Simulation summary

compound  space group  case  functional  remark  result  measured
NbCo$_2$Al$_6$  Fmmm  -  r2SCAN meta-GGA  -  DOS within ~0.2 eV of E$_F$ 0.568 states/eV per atom  -
CrIr$_2$Zn  P4/mmm  -  SOGGA  -  atomic volume 13.0 Å^3/atom  -
RhAu$_8$  I4/mmm  under uniaxial strain of +3% in the [001] direction  DFT (PBEsol)  -  calculated band gap E$_g$ 0.00 eV  -
Cd2HgSnTe4  P1  -  SCAN+rVV10  -  harmonic average of the effective mass of holes over crystal directions 0.362 m_0  -
NpPd$_2$Si$_2$  I4/mmm  -  DFT (PBEsol)  not the ground state  total magnetic moment per atom 0.74 μ_B/atom  -
hafnon (hafnium orthosilicate)  -  (001) in-plane biaxial strain of -0.5%  HSE06 hybrid DFT  -  atomic volume 10.6 Å^3/atom  unstrained HfSiO4 (I41/amd): volume 10.73 Å³/atom (diffraction)
CaZrO3  R-3c  -  DFT (PBEsol)  without LO-TO splitting  highest Γ-point phonon frequency 784 cm^-1  -
YDS (Y$_2$Si$_2$O$_7$)  Fd$\bar{3}$m  +1% uniaxial deformation along [110], cell otherwise fixed  SCAN  doubtful  harmonic average of the effective mass of holes over crystal directions 1.505 m_0  -
IrCo$_2$PdGa$_4$  C2  -  HSEsol  doubtful: it includes the strain energy of another functional's geometry  relative energy E$_{rel}$ (reference: R$\bar{3}$m ordering) 0.985 meV/atom  -
epsilon-indium(II) selenide  P$\bar{6}$m2  under uniaxial strain of +2.4% in the [11$\bar{2}$0] direction  HSE06+D3  -  lattice parameter c 17.00 Å; mass per unit volume 5.297 g/cm3; average nearest-neighbor distance 2.639 Å; shortest In–neighbor distance in the first coordination shell 2.638 Å; maximum distance from In to its first-shell neighbors 2.791 Å; average lateral strain -0.695 %  unstrained InSe (P-6m2): a = 4.005, c = 16.64 Å (X-ray diffraction); unstrained InSe (rhombohedral, R3m): density 5.53 g/cm³
ordered Hf$_2$Mo$_{0.5}$W$_{0.5}$Pb  P4/mmm  (100) in-plane biaxial strain of +1%  MACE-MPA-0 (machine-learned potential)  -  atomic volume 21.0 Å^3/atom  -
BaGa$_2$B$_2$O$_7$  R32  -  MACE-MPA-0 (machine-learned potential)  -  min. optical phonon freq. at Γ (imag. as negative) -97.40 cm^-1  -